Computed values

Experimentally, CrSBr (Pmmn) has an ordered moment of 3.09 μB (for Cr, at 1.8 K, by neutron diffraction, on a powder). CrSBr (space group Pmmn) was studied in r2SCAN, where its highest spin magnetic moment among all atomic sites equals 2.782 μ_B.